{"compound": "B2 RhAl", "system": "-1.5% biaxial strain parallel to (001)", "method": "r2SCAN", "volume per atom [Å3/atom]": 13.0}
{"compound": "Ba₃Sr₂PbO₆", "space_group": "C2", "method": "r2SCAN", "average electron effective mass [m_0]": 0.69}
{"compound": "calcite-type InBO₃", "system": "ε_[1-100] = -1%, uniaxial", "method": "GLLB-SC", "average electron effective mass [m_0]": 0.46}
{"compound": "Sc4BSb2", "space_group": "I4/mmm", "system": "-3% biaxial strain in the (100) plane", "method": "SevenNet-0 (machine-learned potential)", "energy difference ΔE with respect to the unstrained lattice [meV atom⁻¹]": 21.22, "average in-plane stress (σxx + σyy)/2 (tensile > 0) [GPa]": -5.449}
{"compound": "AgNCO", "space_group": "P21/m", "method": "HSE06+D3", "volume per atom [Å3/atom]": 16.0, "lab value": "volume 14.89 Å³/atom (diffraction)"}
{"compound": "C₁₀H₆Se₂", "space_group": "P-1", "system": "+1% biaxial strain parallel to (001)", "method": "HSEsol", "theoretical direct band gap [eV]": 3.193}
{"compound": "CrRu₂Rh₆", "space_group": "C2/m", "system": "-1.2% biaxial strain parallel to (001)", "method": "MS-PBEl", "theoretical energy band gap [eV]": 0.00}
{"compound": "S", "space_group": "P2₁/c", "method": "HSE06+D3", "theoretical direct band gap [eV]": 3.612}
{"compound": "CuCo₅", "space_group": "Cmmm", "system": "+2.25% biaxial strain parallel to (100)", "method": "LDA", "average DOS within approximately ±0.2 eV of the Fermi level [states/eV per atom]": 1.160, "spin polarisation near the Fermi level [%]": -69.79, "largest atomic spin magnetic moment [Bohr magnetons]": 1.624}
{"compound": "AuBr₃", "space_group": "P2₁/c", "system": "in the unit cell of AuCl₃", "method": "rev-vdW-DF2", "remark": "doubtful: the gap is so narrow that the bands may be inverted", "harmonic mean of the directional hole effective masses [m_0]": 1.100}
{"compound": "Au3Ag", "space_group": "I4/mmm", "method": "r2SCAN+SOC", "theoretical energy band gap [eV]": 0.00}
{"compound": "Rh₂Cu₃", "space_group": "R-3m", "method": "r2SCAN+rVV10", "average DOS within approximately ±0.2 eV of the Fermi level [states/eV per atom]": 0.826}
{"compound": "InAl₂P₃", "space_group": "C2/m", "method": "TM", "remark": "doubtful", "average electron effective mass [m_0]": 0.24}
{"compound": "Zr6FeBi2", "space_group": "P-62m", "method": "r2SCAN-L", "enthalpy of formation [eV atom⁻¹]": -0.30}
{"compound": "Gd2Pd6In", "space_group": "P-3m1", "method": "SevenNet-0 (machine-learned potential)", "enthalpy of formation [eV atom⁻¹]": -0.70}
{"compound": "CrPd₅Cu₂", "space_group": "I4/mmm", "method": "MACE-MPA-0 (machine-learned potential)", "remark": "not the ground state; without LO-TO splitting", "highest-frequency Γ mode without LO–TO splitting [cm-1]": 203}
{"compound": "AuCu3-type YTl₃", "method": "LDA", "mean Fermi speed [10⁵ m/s]": 7.364}
{"compound": "Co₉ZnGa₂", "space_group": "P4/mmm", "method": "PBEsol", "total magnetic moment per atom [μB/atom]": 1.05}
{"compound": "fergusonite LuNbO₄", "system": "ε_[010] = -2%, uniaxial", "method": "HSE06", "theoretical energy band gap [eV]": 5.29}
{"compound": "Sr₂Zr₃O₈", "space_group": "C2/m", "method": "r2SCAN+D3(BJ)-ATM", "theoretical energy band gap [eV]": 4.44}
{"compound": "BaSrHfS4", "space_group": "Cmmm", "method": "r2SCAN", "volume per atom [Å3/atom]": 26.7}
{"compound": "ScAl4N5", "space_group": "Immm", "system": "-3.6% biaxial strain in the (001) plane", "method": "LAK", "volume per atom [Å3/atom]": 8.5}
{"compound": "AgGaSTe", "space_group": "Ima2", "system": "at 4.5 GPa", "method": "LAK", "theoretical energy band gap [eV]": 1.12}
{"compound": "Ta3Mn8Zn", "space_group": "P3m1", "method": "MACE-MPA-0 (machine-learned potential)", "remark": "without LO-TO splitting", "highest-frequency Γ mode without LO–TO splitting [cm-1]": 262}